Calculated properties

formula	space group	system	functional	remark	result	expt.
Ni2AuAg	P2/m	-	MACE-MPA-0 (machine-learned potential)	-	volume per atom 14.6 A^3/atom	-
Re6Pb2MnO18	R-3m	-	r2SCAN meta-GGA	-	largest on-site spin moment 4.690 μB	-
AuSb4	Ccce	-	DFT (PBEsol)	doubtful	N(E) within ~0.2 eV of EF 0.437 states/eV per atom	-
In2GaAlO6	Cm	-	SevenNet-l3i5 (machine-learned potential)	-	volume per atom 12.4 A^3/atom	-
Ca2TaSnO6	P4/mmm	-	SevenNet-l3i5 (machine-learned potential)	-	lowest ω_opt(Γ) (< 0 if imaginary) -220.5 cm⁻¹	-
Y2GaAlN4	Pmm2	-	PET-MAD-S 1.6 (machine-learned potential)	-	volume per atom 13.6 A^3/atom	-
FeNi	Pm-3m	-	AM05	-	enthalpy of formation 0.11 eV per atom	-
LiNiP2O7	C2	+0.8% isotropic strain within the (100) plane	r2SCAN meta-GGA	-	lattice constant a 6.545 Å; b-axis length 7.960 Å; lattice parameter c 4.474 Å; theoretical density 3.567 g cm⁻³; ⟨dNN⟩ 1.602 Å; minimum first-shell distance around Ni 1.890 Å	-
Sr2ScNbO6	I4/mmm	-	SevenNet-l3i5+D3(BJ) (machine-learned potential)	-	maximum phonon frequency at Γ (simulation cell) 830.2 cm⁻¹; energy relative to the ordered Amm2 structure -33.35 meV/atom	-
ordered Hg0.5Zn0.5Se	P63mc	-	Stillinger-Weber (force field)	-	C44 17.42 GPa; Poisson's ratio (Voigt–Reuss–Hill average) 0.331; polycrystalline longitudinal sound velocity 3.574 km s⁻¹; transverse acoustic velocity vT in polycrystalline form 1.798 km s⁻¹; θD from the mean sound velocity 204.5 K	-
TaCoNiAl	P4mm	-	DFT (PBE)	-	in-plane ρ0 × λ (⊥ c) 7.233 10⁻¹⁶ Ω m²; product of resistivity and electron mean free path along the c direction 19.04 10⁻¹⁶ Ω m²	-
MnWF6	R-3	+1.6% biaxial strain in the (0001) plane, other dimensions held	PW91	-	N(E) within ~0.2 eV of EF 0.820 states/eV per atom; spin polarization near the Fermi level -100 %; largest on-site spin moment 4.569 μB	-
MoReS4	P-6m2	-	DFT (PBE)	-	N(E) within ~0.2 eV of EF 0.528 states/eV per atom; spin polarization near the Fermi level 20.15 %; largest on-site spin moment 0.417 μB	-
Mg3Se2Te	P3m1	-	DFT (PBEsol)	-	hole conductivity effective mass (directional harmonic mean) 0.522 m0	-
SnSeS	-	sheet, +0.75% biaxial strain in its plane	DFT-LDA	-	IP 6.37 eV	-
CoAuCu2Sn4	P2/m	-	DFT (PBEsol)	-	volume per atom 18.8 A^3/atom	-
ordered Sn0.5Si0.5O2	P21/c	at 8 GPa	HSE06@PBE	-	calculated band gap 4.35 eV	-
anatase hafnia	-	-	PBE0@PBE	-	calculated lowest direct band-gap energy E_dir 7.186 eV	HfO2 (monoclinic, P21/c): smallest direct gap = 5.61 eV (powder, 300 K, diffuse reflectance)
ordered W0.75Mo0.25O3	R-3	-	DFT (PBE)	-	C33 261.6 GPa; C44 181.8 GPa; Poisson's ratio (Voigt–Reuss–Hill average) 0.227; polycrystalline longitudinal sound velocity 7.247 km s⁻¹; transverse acoustic velocity vT in polycrystalline form 4.305 km s⁻¹; θD from the mean sound velocity 588.1 K	-
ordered Zr0.5Ti0.5N	Pmmn	-	PET-OMat-S (machine-learned potential)	-	volume per atom 10.9 A^3/atom	-
Li5Fe7O12	C2	-	PBE+U	-	net magnetic moment μ 0.54 μB/atom	-
HfTiNb2N4	P2/m	+0.75% biaxial strain in the (001) plane	DFT (PBEsol)	-	distance from hafnium to the furthest atom in its first coordination sphere 2.188 Å; ε⊥ (normal to the (001) plane) -0.714 %	-
ordered Mg0.25Zn0.75O	Amm2	uniaxial strain ε = -1% along [010]	GW (G0W0 from PBEsol)	-	calculated lowest direct band-gap energy E_dir 2.531 eV	Mg0.25Zn0.75O (alloy, wurtzite, P63mc): band gap = 3.8 eV (film, 300 K, optical absorption)
Sc2InYN4	P2/m	-	DFT (PBE)	-	hole conductivity effective mass (directional harmonic mean) 0.420 m0	-
ordered PtGe0.375Si0.625	Pm	-	DFT (PBE)	-	minimum first-shell distance around Si 2.410 Å; distance from silicon to the furthest atom in its first coordination sphere 2.959 Å	-
AuTlTe2	I-4m2	-1.5% isotropic strain within the (001) plane	r2SCAN meta-GGA	-	lowest ω_opt(Γ) (< 0 if imaginary) 33.82 cm⁻¹	-
AgTe2Se	I4/mmm	uniaxial strain ε = -3% along [001]	r2SCAN meta-GGA	-	volume per atom 25.6 A^3/atom	-
MgNiO2	Fd-3m	-	DFT (PBE)	-	volume per atom 9.5 A^3/atom	-
NiZn	R-3m	starting from the CuPt-type structure	r2SCAN meta-GGA	doubtful: it includes the strain energy of another functional's geometry	enthalpy of formation -0.12 eV per atom	-
In2GaAlN4	Pm	uniaxial strain ε = +1% along [010]	GLLB-SC	-	calculated lowest direct band-gap energy E_dir 1.559 eV	-
ZrGeO4	P-4m2	-	SevenNet-l3i5 (machine-learned potential)	-	lowest ω_opt(Γ) (< 0 if imaginary) -86.57 cm⁻¹	-
Al3PAsSb	P3m1	at 8 GPa	DFT (PBE)	-	lattice constant a 3.973 Å; lattice parameter c 9.790 Å; theoretical density 3.830 g cm⁻³; ⟨dNN⟩ 2.392 Å; minimum first-shell distance around P 2.324 Å; distance from phosphorus to the furthest atom in its first coordination sphere 2.384 Å	-